DFT results

* monoclinic SrLaFeSnO₆ (Pc): r2SCAN+U (remark: without LO-TO splitting) highest-frequency Γ mode without LO–TO splitting 702 cm^-1
* monoclinic GaAlO₃ (C2/m): HSE06 (remark: without LO-TO splitting) highest-frequency Γ mode without LO–TO splitting 806 cm^-1
* α-BiFeO₃: r2SCAN (remark: without LO-TO splitting) highest-frequency Γ mode without LO–TO splitting 630 cm^-1 [lab value: highest zone-centre phonon 525 cm⁻¹ (rhombohedral R3c, bulk sample, E mode, Raman spectroscopy)]
* monoclinic Ba₂V₃O₉ (P2₁): r2SCAN+U (remark: without LO-TO splitting) highest-frequency Γ mode without LO–TO splitting 935 cm^-1
* Zr15VO32 (P1): r2SCAN+U (remark: without LO-TO splitting) highest-frequency Γ mode without LO–TO splitting 797 cm^-1
* tetragonal Rb₃PtO₄ (I4/mmm): r2SCAN (remark: without LO-TO splitting) highest-frequency Γ mode without LO–TO splitting 695 cm^-1
* tetragonal Cu₂BeGeSe₄ (I4̄): r2SCAN (remark: without LO-TO splitting) highest-frequency Γ mode without LO–TO splitting 468 cm^-1
* Ca4MnO5 (I4/m): r2SCAN+U (remark: without LO-TO splitting) highest-frequency Γ mode without LO–TO splitting 432 cm^-1
* monoclinic ordered Ba₀.₂Sr₀.₈O (C2/m): r2SCANh (remark: without LO-TO splitting) highest-frequency Γ mode without LO–TO splitting 417 cm^-1
* tetragonal Cd₃BeTe₄ (I4̄2m): r2SCAN0 (remark: without LO-TO splitting) highest-frequency Γ mode without LO–TO splitting 421 cm^-1
* cubic Na₃LaO₃ (Pm3̄m): r2SCANh (remark: without LO-TO splitting) highest-frequency Γ mode without LO–TO splitting 366 cm^-1
* thortveitite-type In₂Si₂O₇: HSE06 (remark: without LO-TO splitting) highest-frequency Γ mode without LO–TO splitting 1156 cm^-1 [lab value: highest zone-centre phonon 1175 cm⁻¹ (infrared spectroscopy)]
* alumotantite (AlTaO₄): HSE06 (remark: without LO-TO splitting) highest-frequency Γ mode without LO–TO splitting 879 cm^-1
* monoclinic BaGe₇N₁₀ (Pc): r2SCAN (remark: without LO-TO splitting) highest-frequency Γ mode without LO–TO splitting 981 cm^-1
* CrVO4-type InPO₄: B3LYP (remark: without LO-TO splitting) highest-frequency Γ mode without LO–TO splitting 1153 cm^-1
* orthorhombic ordered Hg₀.₂₅Zn₀.₇₅S (Pmn2₁): r2SCANh (remark: without LO-TO splitting) highest-frequency Γ mode without LO–TO splitting 337 cm^-1
* pyrochlore Lu₂Sn₂O₇: r2SCANh (remark: without LO-TO splitting) highest-frequency Γ mode without LO–TO splitting 781 cm^-1
* scheelite-type CaMoO4 (I41/a): PBE0 (remark: without LO-TO splitting) highest-frequency Γ mode without LO–TO splitting 928 cm^-1 [lab value: highest zone-centre phonon 877 cm⁻¹ (Raman spectroscopy)]
* zinc-blende AlAs (F-43m): HSEsol (remark: without LO-TO splitting) highest-frequency Γ mode without LO–TO splitting 365 cm^-1 [lab value: highest zone-centre phonon 363 cm⁻¹ (zinc blende, Raman)]
* beta-NaN₃: r2SCANh (remark: without LO-TO splitting) highest-frequency Γ mode without LO–TO splitting 2223 cm^-1
* orthorhombic Cd₂ZnSe₃ (Imm2): HSEsol (remark: without LO-TO splitting) highest-frequency Γ mode without LO–TO splitting 217 cm^-1
* defect chalcopyrite CdGa₂Te₄: r2SCANh (remark: without LO-TO splitting) highest-frequency Γ mode without LO–TO splitting 215 cm^-1 [lab value: highest zone-centre phonon 234 cm⁻¹ (Raman scattering)]
* orthorhombic Sc₃O₄Cl (Cmcm): r2SCAN (remark: without LO-TO splitting) highest-frequency Γ mode without LO–TO splitting 660 cm^-1
* hexagonal Ba₄Ta₂O₉ (P6̄2m): r2SCANh (remark: without LO-TO splitting) highest-frequency Γ mode without LO–TO splitting 848 cm^-1